Task: estimate the PET-OMat-S (machine-learned potential) result for Fe₆CoPt (P4/mmm).
Answer: volume 12.3 Å³/atom

Q: What does DFT-HSE06 give for KBiHf₂O₆ (Amm2)?
A: The calculated band gap is 5.07 eV.

Task: estimate the GW (G0W0 from LDA) result for Ag₃SI (R3).
Answer: calculated smallest direct gap 1.315 eV
When Ag3SI (α, Im-3m) is measured, the optical gap is 1.47 eV (298 K, quenched, photoacoustic spectroscopy).

Q: What does SevenNet-0 (machine-learned potential) give for MnCoPtNi (Pmm2) (+0.5% biaxial strain parallel to (100))?
A: The volume is 12.3 Å³/atom.

Task: estimate the DFT-r2SCAN result for PtNiCu2Al4 (Pmmm) (-2% biaxial strain in the (001) plane).
Answer: density of states within about 0.2 eV of the Fermi level 0.239 states/eV per atom, energy relative to the unstrained cell 3.301 meV/atom and mean in-plane stress, positive in tension -1.398 GPa

Q: What does SevenNet-l3i5 (machine-learned potential) give for NbW (Cmmm)?
A: The lowest optical phonon at the zone centre (negative if imaginary) is 122.3 cm⁻¹.

Q: What does DFT-PBEsol give for MoCrB8 (C2/m) (+1.6% uniaxial strain along [010], other dimensions held)?
A: The density of states within about 0.2 eV of the Fermi level is 0.112 states/eV per atom, the energy relative to the unstrained cell is 2.842 meV/atom and the uniaxial stress, positive in tension is 7.572 GPa.

Task: estimate the DFT-PBEsol result for Ag₂CuAl (P3m1) (ε_[112̄0] = +1.6%, uniaxial).
Answer: lattice constant a 2.826 Å, lattice constant c 8.640 Å, density 8.415 g/cm³, mean distance to the nearest neighbour 2.618 Å, shortest distance from Cu to its first shell of neighbours 2.518 Å and longest distance from Cu to its first shell of neighbours 2.875 Å

Q: What does DFT-r2SCAN give for rock-salt SnS (Fm-3m)?
A: The shear modulus (Hill average) is 33.42 GPa, the Young's modulus (Hill average) is 84.40 GPa, the elastic constant C11 is 144.9 GPa, the elastic constant C12 is 16.54 GPa, the elastic constant C44 is 20.90 GPa and the Poisson's ratio (Hill average) is 0.263.
Experimentally, SnS (Pnma) has a shear modulus of 23.1 GPa (at room temperature, from the speeds of sound, on a sintered polycrystal), a Young's modulus of 39.6 GPa (ultrasonic pulse echo) and a Poisson's ratio of 0.251 (polycrystal, 97% dense, ultrasonic longitudinal and transverse speeds).

Q: What does DFT-r2SCAN give for ordered Ta₀.₂Nb₀.₈C (R3̄m)?
A: The density of states within about 0.2 eV of the Fermi level is 0.370 states/eV per atom.

Task: estimate the MACE-MPA-0 (machine-learned potential) result for ordered Hg₀.₅Zn₀.₅Te (P3m1) (remark: without LO-TO splitting).
Answer: highest zone-center phonon frequency 155 cm-1

Q: What does DFT-PBEsol give for TiCuAl₂ (P4/mmm) (in the CoCuAl₂ lattice)?
A: The bulk modulus is 233 GPa.